[HSE06@PBE] beta-Ge3N4 (P63/m), (0001) surface, 4.6 Å film: ionization potential = 6.91 eV
[PBEsol+D3(BJ)] Cd₂AsBr (No. 156), (112̄0)-oriented surface, 8.9 Å film: ionization potential = 5.18 eV
[DFT (PBE)] gallium phosphide (GaP), (1 1 0)-oriented surface, 13.5 Å film: ionization potential = 5.35 eV [experimental value: ionisation energy 5.95 eV ((110) face)]
[r2SCAN meta-GGA] ordered Si₀.₅Ge₀.₅ (No. 62), (1 0 0)-oriented surface, 13.1 Å film, hydrogen-capped: ionization potential = 4.51 eV
[PBEsol+D3(BJ)+SOC] gallium arsenide (GaAs), (1 1 0)-oriented surface, 8.2 Å film: ionization potential = 5.00 eV [experimental value: ionisation energy 5.47 eV ((110) face, 300 K, photoelectric threshold)]
[DFT (PBEsol)] InN (F-43m), (110) surface, 5.3 Å film: ionization potential = 5.22 eV
[HSE06@PBE] WSeTe, neutral Se on the Te site in a sheet, under +1.2% of biaxial strain in its plane, 36-atom cell (remark: doubtful): ionization potential = 5.44 eV
[DFT (PBE)] InAlNSb (No. 160), (112̄0)-oriented surface, 3.9 Å film: ionization potential = 5.17 eV
[HSE06@PBE] zirconium tin sulfide (ZrSn₂S₆) (No. 12), two-dimensional crystal, 1 layer: ionization potential = 7.23 eV
[DFT-LDA] ordered Cd₀.₅Zn₀.₅Cl₂ (No. 12), two-dimensional crystal, 1 layer: ionization potential = 8.06 eV
[HSE06@PBE] AlB₂N₃ (No. 8), (0 1 0)-oriented surface, 6.6 Å film: ionization potential = 5.90 eV
[DFT (PBEsol)] magnesium cadmium zinc telluride (MgCd₂Zn₂Te₅) (No. 44), (0 1 0)-oriented surface, 8.9 Å film: ionization potential = 5.31 eV
[PBE0@PBE] ordered Sn₀.₅Si₀.₅O₂ (No. 65), (0 1 0)-oriented surface, 9.7 Å film: ionization potential = 8.69 eV
[revPBE] HgZnSeTe (No. 160), (112̄0)-oriented surface, 6.5 Å film: ionization potential = 5.20 eV
[PBE+D3(BJ)] SnSSe (No. 156), two-dimensional crystal, 2 layers: ionization potential = 6.24 eV
[HSE03] Hf₂ZrSeS₅, two-dimensional crystal: ionization potential = 6.63 eV
[PBE0@PBE] SnGeO4 (Cmmm), (100) surface, 13.1 Å film: ionization potential = 9.72 eV
[DFT (PBE)] CdZn4S5 (I-4m2), (100) surface, 7.8 Å film: ionization potential = 5.96 eV
[HSE06@PBE] GaS (P-6m2), sheet, 1 layer: ionization potential = 6.81 eV [experimental value: GaS (P63/mmc): ionisation energy 6.5 eV]
[PBE+D3(BJ)] ordered InSe₀.₅S₀.₅ (No. 160), two-dimensional crystal, 1 layer (remark: doubtful): ionization potential = 6.31 eV
[HSE06 hybrid DFT] hafnium tin sulfide (Hf₂SnS₆), neutral S vacancy (next to 1 Hf and 2 Sn) in a sheet, 27-atom cell (remark: doubtful): ionization potential = 6.32 eV
[DFT-LDA] tin hafnium sulfide (SnHfS₃) (No. 62), (0 1 0)-oriented surface, 5.5 Å film: ionization potential = 5.91 eV
[PBE0@PBE] bismuth oxyselenide (Bi₂O₂Se) (No. 139), (1 0 1)-oriented surface, 11.0 Å film: ionization potential = 5.45 eV [experimental value: Bi2O2Se (I4/mmm): ionisation energy 5.1 eV (n-type, valence band level)]
[DFT (PBE)] tungsten aluminum nitride (WAlN₂) (No. 156), (112̄0)-oriented surface, 6.0 Å film: ionization potential = 3.83 eV
[PBE+D3(BJ)] MgNSe₃ (No. 148), two-dimensional crystal, 1 layer: ionization potential = 5.43 eV
[vdW-DF-C09] GeSb2Se4, neutral Se-on-Ge antisite in a sheet, 28-atom cell (remark: doubtful): ionization potential = 4.86 eV
[r2SCAN meta-GGA] gallium antimonide (GaSb), (1 1 0)-oriented surface, 8.6 Å film: ionization potential = 4.71 eV [experimental value: ionisation energy 4.91 eV ((110) face)]
[PBE0@PBE] zinc selenide (ZnSe), (1 1 0)-oriented surface, 10.0 Å film: ionization potential = 6.74 eV [experimental value: ionisation energy 6.82 eV ((110) face)]
[DFT-LDA] orthorhombic tridymite (SiO2) (C2221), (110) surface, 13.1 Å film: ionization potential = 6.40 eV [experimental value: SiO2 (amorphous): ionisation energy 9.4 eV]
[DFT (PBE)] NaCl-type sodium hydride, (0 0 1)-oriented surface, 7.2 Å film: ionization potential = 4.16 eV
[DFT (PBE)] lithium gallium aluminum oxide (Li₂GaAlO₄) (No. 12), (0 1 0)-oriented surface, 5.7 Å film: ionization potential = 6.13 eV
[r²SCAN+D3(BJ)] PbSnI6 (R3), sheet, 1 layer: ionization potential = 6.45 eV